[r2SCAN meta-GGA] Co3Ir (P21/m): V/N = 11.8 A^3/atom
[optB86b-vdW] GeSSeSn (Pmc21): V/N = 24.0 A^3/atom
[r2SCAN meta-GGA] InMg2O6Ta (R3): V/N = 11.2 A^3/atom
[r²SCAN+rVV10] CMgNRe (P63mc): V/N = 9.8 A^3/atom
[HSE06 hybrid DFT] In15O48SiSrY15 (P1): V/N = 12.8 A^3/atom
[r2SCAN meta-GGA] O6PbZr2 (P21/c): V/N = 12.3 A^3/atom
[HSE06 hybrid DFT] O4TaTl3 (Pmn21): V/N = 23.0 A^3/atom
[r²SCAN+rVV10] Cl2F5LaPb2 (I4/mmm): V/N = 16.8 A^3/atom
[r2SCAN meta-GGA] Al4C5Si2 (P21/c): V/N = 11.0 A^3/atom
[r2SCAN meta-GGA] praseodymium oxytelluride (Pr2O2Te) (I4/mmm): V/N = 21.9 A^3/atom; vs measured: volume = 21.16 Å³/atom (diffraction)
[r2SCAN meta-GGA] zinc tin nitride (ZnSnN2) (P-4m2): V/N = 13.4 A^3/atom
[r2SCAN meta-GGA] Ce2O4Sr (R-3m): V/N = 16.3 A^3/atom
[r2SCAN meta-GGA] LuNb3O13Pb4 (P1): V/N = 14.9 A^3/atom
[HSE06 hybrid DFT] BGa7N8 (Pmm2), no spin: V/N = 10.6 A^3/atom
[r2SCAN meta-GGA] HMg8N24Zr16 (P1), no spin: V/N = 11.4 A^3/atom
[r²SCAN+rVV10] Ag2HgSiO4 (Fmm2): V/N = 14.1 A^3/atom